DFT results

At the HSE06 hybrid DFT level, Ba2LaRuO6 [R-3] (+1.5% biaxial strain in the (0001) plane) (remark: not the ground state) shows a largest spin moment on one atom of 1.895 μB, an energy relative to the unstrained cell of 4.224 meV/atom and a mean in-plane stress, positive in tension of 2.937 GPa. Experiment gives unstrained Ba2LaRuO6 (P-1) an ordered moment of 1.96 μB (powder, for Ru, neutron diffraction).
At the WC level, MoZrCrRu [P4mm] shows a density of states within about 0.2 eV of the Fermi level of 0.508 states/eV per atom and a mean Fermi velocity of 3.188 10⁵ m/s.
According to HSE06 hybrid DFT, L12 Ni3Fe [Pm-3m] (-3% uniaxial strain along [110], other dimensions held) has a lowest optical phonon at the zone centre (negative if imaginary) of 217.3 cm⁻¹.
At the DFT (PBEsol) level, ScTl2InCl6 [R3] (+3% uniaxial strain along [1-100]) shows an energy relative to the unstrained cell of 0.748 meV/atom and a uniaxial stress, positive in tension of 0.271 GPa.
According to HSE06 hybrid DFT, ordered W0.75Mo0.25 [Cmmm] has a lowest optical phonon at the zone centre (negative if imaginary) of 99.85 cm⁻¹.
According to WC, InBi [F-43m] has a volume of 39 Å³ per atom. Experimentally, InBi (P4/nmm) has a volume of 29.88 Å³/atom (diffraction).
According to r2SCAN meta-GGA, ordered Cd0.25Zn0.75Se0.25Te0.75 [Amm2] (-0.5% biaxial strain in the (010) plane) has a lowest optical phonon at the zone centre (negative if imaginary) of 39.40 cm⁻¹, a mean electronic relative permittivity of 7.490 and a long-wavelength refractive index (mean over directions) of 2.737.
According to r2SCAN+D3(BJ)-ATM, CdSe [P42/mnm] has a calculated band gap of 1.2 eV. Experimentally, CdSe (α, P63mc) has a band gap of 1.74 eV (298 K).